First-principles data

Task: estimate the DFT (PBEsol) result for ScPt2Ni (Cmmm).
Answer: magnetic moment 0.12 μ_B/atom

Task: estimate the hybrid DFT (HSE06) result for silver aluminum sulfide (P3m1) ((11-20) in-plane biaxial strain of -2.4%, no out-of-plane cell relaxation).
Answer: theoretical energy gap 2.81 eV
In experiments on unstrained AgAlS2 (I-42d), the band gap is 3.13 eV (single crystal, room-temperature gap).

Q: What does PET-OMAD-S (machine-learned potential) give for CsK3SSe (R3m)?
A: The average volume per atom is 37.6 Å³/atom.

Task: estimate the DFT (r2SCAN) result for Al3Ga2PAs4 (Imm2).
Answer: directionally averaged hole effective mass (harmonic mean) 0.235 m_e